First-principles data

When RaSn3 (#194) is calculated with r2SCAN meta-GGA, the calculated band gap is 0.00 eV.
In the lab, AlN (P63mc) shows a band gap of 6.2 eV (adamantine, 300 K). We ran HSE06 hybrid DFT on wurtzite AlN (P63mc) and found that its calculated band gap is 5.63 eV.
We ran r2SCAN meta-GGA on W3OsB2 (#42) and found that its calculated band gap is 0.00 eV.
When potassium triselenide (K2Se3) (#36) is calculated with an optimally tuned hybrid with spin-orbit coupling, the calculated band gap is 2.12 eV.
When NaYMgSb2 (#156) is calculated with r2SCAN+rVV10, the calculated band gap is 0.78 eV.
When PtSiS (#14) is calculated with GW (G0W0@r2SCAN), the calculated band gap is 1.40 eV.
We ran r2SCAN meta-GGA on antiperovskite Ce3AlN (Pm-3m) and found that its calculated band gap is 0.00 eV.
We ran DD-r2SCANH with spin-orbit coupling on Li6AgBiO6 (#166) and found that its calculated band gap is 2.88 eV.
When Ge(NH2)2 (#36) is calculated with HSE06 hybrid DFT, the calculated band gap is 1.76 eV.
We ran r2SCAN meta-GGA on PbSn3Te4 (#221) and found that its calculated band gap is 0.17 eV.
We ran DFT (PBEsol) on CaLu3Pd4 (#229) and found that its calculated band gap is 0.00 eV.
We ran r2SCAN meta-GGA on RhZnAl (#107) and found that its calculated band gap is 0.00 eV.
We ran r2SCAN meta-GGA on NaLaW2O6 (#225) and found that its calculated band gap is 0.00 eV.
Measurements on Sc2Se3 (Fddd) find a band gap of 2.13 eV. When scandium(III) selenide (Sc2Se3) (#70) is calculated with HSE06 hybrid DFT, the calculated band gap is 1.46 eV.
We ran r2SCAN meta-GGA on CuZn4P3 (#8) and found that its calculated band gap is 0.08 eV.
As measured, Sb2O3 (Fd-3m) has an optical gap of 4.0 eV (roughly, for indirect transitions, at an unstated temperature, by optical measurements). We ran HSE06 hybrid DFT on antimony trioxide (Sb2O3) (#137) and found that its calculated band gap is 2.83 eV.
When ScMoC2 (#166) is calculated with r2SCAN meta-GGA, the calculated band gap is 0.00 eV.
We ran HSE06 hybrid DFT on Cu2Ga2Te3S (#42) and found that its calculated band gap is 0.65 eV.
We ran r2SCAN meta-GGA on YAgSi (#187) and found that its calculated band gap is 0.00 eV.
We ran HSE06 hybrid DFT on LiMnSb (#216) and found that its calculated band gap is 1.49 eV.
We ran HSE06 hybrid DFT on HgPdCl6 (P-31c) and found that its calculated band gap is 1.68 eV.
We ran DD-r2SCANH with spin-orbit coupling on CsGeF3 (#160) and found that its calculated band gap is 7.10 eV.
We ran r2SCAN meta-GGA on TaNiSi (#62) and found that its calculated band gap is 0.00 eV.
When MgZrS2 (#123) is calculated with r2SCAN meta-GGA, the calculated band gap is 0.00 eV.